Calculations on YbVO4 in I41/amd with LAK yield a volume of 13.1 Å³/atom. In experiments on YbVO4 (I41/amd), the volume is 12.87 Å³/atom (diffraction).
With HSEsol, we obtain for α-germanium monoselenide a volume of 22.5 Å³/atom. When it is measured, the volume is 22.91 Å³/atom (diffraction).
Calculations on CaC2-type lutetium dicarbide with r2SCAN0 yield a volume of 12.8 Å³/atom.
With r2SCAN meta-GGA, we obtain for hafnium indium carbide MAX phase a volume of 17.6 Å³/atom.